Crystal, Space group, System, measured, Functional, Remark, Result
rhombohedral AuInSe₂, R3̄m, -, -, optB88-vdW, -, mean density of states in a window of roughly ±0.2 eV centred on EF 0.124 states/eV per atom
RbLuIn2I6, R3, -, -, HSE06, -, mean atomic volume 48.9 A^3/atom
AgAlS2, P3m1, -, volume 18.14 Å³/atom (diffraction), LDA, -, mean atomic volume 17.5 A^3/atom
orthorhombic vanadium dioxyfluoride (VO₂F), Imma, -, -, vdW-DF-C09, -, calculated Eg^dir 0.292 eV
orthorhombic TaWCN, Pmn2₁, -, -, PBEsol, without LO-TO splitting, maximum zone-center phonon frequency (no LO-TO splitting) 747 cm-1
orthorhombic yttrium oxyorthogermanate (Y₂GeO₅), Cmc2₁, +1% biaxial strain parallel to (001), -, PBEsol, -, total (electronic + ionic) dielectric constant 14.6
CoNiCu, P4mm, -, -, EAM (force field), without LO-TO splitting, maximum zone-center phonon frequency (no LO-TO splitting) 309 cm-1
orthorhombic Pt₂Ni₂CuRu₃, Fmmm, +2% biaxial (001) strain at constant perpendicular cell length, -, PBEsol, -, calculated bandgap 0.00 eV